{"compound": "alpha-NiS", "experimental value": "NiS (R3m): highest zone-centre phonon = 370 cm⁻¹ (Raman)", "method": "CHGNet 0.3.0 (machine-learned potential)", "remark": "without LO-TO splitting", "highest zone-center phonon [cm⁻¹]": 127}
{"compound": "WTiO4", "space_group": "Cmmm", "system": "+1% biaxial strain in the (010) plane", "method": "DFT-PBEsol", "volume [Å³ per atom]": 10.9}
{"compound": "VNbCN", "space_group": "P3m1", "method": "PET-OMAD-S (machine-learned potential)", "formation energy [eV per atom]": -0.79}
{"compound": "CuCrO2", "space_group": "R-3m", "experimental value": "volume = 10.91 Å³/atom (diffraction)", "method": "rigid-ion Morse (force field)", "remark": "not the ground state", "volume [Å³ per atom]": 11.2}
{"compound": "thortveitite-type Mg2As2O7", "space_group": "C2/m", "method": "DFT-PBEsol", "calculated smallest direct gap [eV]": 3.188}
{"compound": "ZrMoN2", "space_group": "P-3m1", "method": "DFT (LDA)", "volume [Å³ per atom]": 10.6}
{"compound": "GdLaPd4", "space_group": "F-43m", "system": "-2% biaxial strain in the (001) plane", "method": "DFT-PBEsol", "largest spin moment on one atom [μB]": 6.765, "energy relative to the unstrained cell [meV/atom]": 7.113, "mean in-plane stress, positive in tension [GPa]": -3.148}
{"compound": "AlBCTe", "space_group": "P3m1", "method": "r2SCAN+rVV10", "density of states within about 0.2 eV of the Fermi level [states/eV per atom]": 0.253, "mean Fermi velocity [10⁵ m/s]": 10.11}
{"compound": "L12 AuCu3", "experimental value": "formation enthalpy = -29 kJ/mol (320 K)", "method": "DFT-PBE", "formation energy [eV per atom]": -0.04}
{"compound": "MgCdS2", "space_group": "I-42d", "method": "DFT-PBEsol", "volume [Å³ per atom]": 23.6}
{"compound": "HfNb2CN2", "space_group": "P3m1", "system": "+1.5% biaxial strain in the (0001) plane", "method": "DFT-r2SCAN", "density of states within about 0.2 eV of the Fermi level [states/eV per atom]": 0.383}
{"compound": "Y4Sc3AlN8", "space_group": "P2/m", "method": "DFT-r2SCAN", "remark": "doubtful: it includes the strain energy of another functional's geometry", "formation energy [eV per atom]": -1.90}